crystal & symmetry & system & theory & volume per atom [Å³/atom] & experiment \\
\hline
MnGe & P63/mmc, hexagonal & - & r2SCAN & 16.3 & - \\
Ti9O & C2/m, monoclinic & - & PBE & 15.8 & - \\
Ca2ZnGe & Pmn21, orthorhombic & - & r2SCAN & 25.3 & - \\
ZrIr3B & Pm-3m, cubic & - & r2SCAN & 14.3 & - \\
C3O3N3Cl3 & P1, triclinic & - & r2SCAN+D4 & 16.1 & - \\
Th3CuSb6 & P4/nmm, tetragonal & - & r2SCAN & 27.6 & - \\
EuHfSbO6 & P312, trigonal & - & r2SCAN & 13.6 & - \\
Sr2MnNbO6 & I4/m, tetragonal & - & r2SCAN+U & 12.5 & - \\
Cs2ZnSnS4 & C2, monoclinic & - & r2SCAN+rVV10 & 31.6 & - \\
KTaO3 & Ima2, orthorhombic & - & r2SCAN & 15.5 & KTaO3 (Pm-3m): volume 12.69 Å³/atom (298 K, diffraction) \\
BaAu2O4 & I41/a, tetragonal & - & r2SCAN+rVV10 & 15.1 & volume 15.14 Å³/atom (diffraction) \\
K2CdTe2 & Ibam, orthorhombic & - & PBE & 39.7 & - \\
Na3MgSbO5 & C2/m, monoclinic & - & r2SCAN & 11.3 & - \\
Li3Mn4Ni4Ge4 & P-43m, cubic & - & r2SCAN & 12.7 & - \\
CH3I & Pnma, orthorhombic & - & r2SCAN+rVV10 & 15.3 & - \\
Rb2HgCoF6 & Fm-3m, cubic & - & r2SCAN+U & 16.1 & - \\
MnB2S4 & I-4, tetragonal & - & r2SCAN & 16.4 & - \\
monoclinic Cu2SiS3 & Cc & - & HSEsol & 17.2 & - \\
TlVBr3 & P63/mmc & - & r2SCAN+U & 29.5 & - \\
NdPaRu3Si3 & P4/nmm, tetragonal & no spin & r2SCAN & 17.9 & - \\
FeCo3NiAl3 & R-3m, rhombohedral & - & PBE & 11.7 & - \\
K2Sm3H3S4 & P-3m1 & - & r2SCAN & 20.9 & - \\
AgMgF5 & C2/c, monoclinic & - & r2SCAN & 13.3 & - \\
Cs6La2I7Br5 & P1, triclinic & - & r2SCAN+rVV10 & 44.3 & - \\
MgHf & Pm-3m, cubic & - & r2SCAN & 21.0 & - \\
Ni6BAs2 & P-62m, hexagonal & - & r2SCAN & 10.8 & - \\
Mn3Fe2Ga2 & I4/mmm, tetragonal & - & r2SCAN & 13.3 & - \\
GdIr5B3 & Pm & - & r2SCAN & 13.1 & - \\
chalcopyrite-type LiPN2 & - & - & r2SCAN & 9.3 & volume 9.31 Å³/atom (diffraction) \\
CsCu2NbSe4 & Ama2 & - & r2SCAN+rVV10 & 27.1 & - \\
V4Ni5Sb5 & I-4, tetragonal & - & r2SCAN & 17.7 & - \\
ReSb2O5 & C2, monoclinic & - & PBEsol & 13.7 & - \\